Computed values

When MoV5 (No. 164) (+2.4% equibiaxial strain in (0001), other strain components zero) is calculated with HISS (remark: doubtful: it relaxed to a cell whose proportions differ from the given one's by over 8%; without LO-TO splitting), the highest optical phonon frequency at Γ is 291 cm^-1.
We ran PET-OMAD-S+D3(BJ) (machine-learned potential) on HgCdBeS3 (No. 8) and found that its V/N is 20.1 Å^3/atom.
We ran DFT-PBEsol on SnSi3Ge6 (Cm) (+1.12% shear strain between [010] and [100]) (remark: without LO-TO splitting) and found that its highest optical phonon frequency at Γ is 392 cm^-1.
We ran DFT-HSE06 on Cu2NiRh (No. 225) and found that its average DOS within approximately ±0.2 eV of the Fermi level is 0.525 states/eV per atom, its spin polarization P close to the Fermi level is -53.57 % and its maximum site-projected spin moment is 1.306 μB.
When AlW (No. 129) is calculated with DFT-r2SCAN, the calculated energy gap is 0.00 eV.
We ran rev-vdW-DF2 on AlB2N3 (No. 8) (pressurized to 16 GPa) and found that its V/N is 8.0 Å^3/atom.
We ran DFT-r2SCAN on quaternary Heusler SnNiCoMn and found that its V/N is 13.8 Å^3/atom.
We ran DFT-r2SCAN on InFeF6 (P-1) and found that its V/N is 13.6 Å^3/atom.
We ran r2SCAN+SOC on ZnPt3V2 (No. 123) and found that its E_form is -0.61 eV/atom.
When BaSiO3 (R-3m) (-4.5% uniaxial strain along [1-100], other dimensions held) is calculated with M05-2X, the calculated energy gap is 9.75 eV.
We ran DFT-HSE06 on HfTiAg2 (P4mm) and found that its lowest zone-center optical phonon frequency (negative if imaginary) is 120.8 cm^-1.
We ran DFT-r2SCAN on BaRh3B2 (P6/mmm) (-2% biaxial strain in the (0001) plane) and found that its V/N is 13.7 Å^3/atom.
We ran rVV10 on NbTiCAs (No. 187) and found that its average DOS within approximately ±0.2 eV of the Fermi level is 0.340 states/eV per atom.
We ran HISS on AuPdSb2 (No. 164) and found that its calculated energy gap is 0.00 eV.
In the lab, Sc2O3 (bixbyite, Ia-3) shows a band gap of 6.3 eV. We ran GW (G0W0 from r2SCAN) on Gd2S3-type scandium oxide and found that its calculated energy gap is 4.21 eV.
When barium hexafluorogermanate (BaGeF6) (No. 148) is calculated with DFT-r2SCAN, the static k value is 8.1.
In the lab, InP (F-43m) shows a volume of 25.41 Å³/atom (diffraction). We ran PET-MAD-S 1.6 (machine-learned potential) on zincblende indium phosphide (No. 216) and found that its V/N is 25.7 Å^3/atom.
When L10 IrTa (uniaxial ε_[100] = +1.5%, ε⊥ = 0) is calculated with PET-OMAD-S (machine-learned potential) (remark: without LO-TO splitting), the highest optical phonon frequency at Γ is 178 cm^-1.
We ran DFT-PBEsol on NbZrF6 (No. 225) and found that its V/N is 17.7 Å^3/atom.
We ran LAK on Al6P5As (No. 21) (under uniaxial strain of +0.8% in the [010] direction) and found that its calculated energy gap is 2.23 eV.
We ran r2SCAN+D4+SOC on Zn2CaSrCl8 (No. 82) (shear strain of +5.4% between the [001] and [110] directions) and found that its calculated direct band gap is 5.113 eV.
We ran DFT-r2SCAN on Zn3Cu2 (No. 166) and found that its average DOS within approximately ±0.2 eV of the Fermi level is 0.204 states/eV per atom.
We ran PET-OMAD-S+D3(BJ) (machine-learned potential) on tetragonal CHN (No. 107) (pressurized to 1.5 GPa) and found that its lowest zone-center optical phonon frequency (negative if imaginary) is 251.5 cm^-1.
When lead antimonate (Pb2Sb2O7) (No. 74) is calculated with TM, the E_form is -1.54 eV/atom.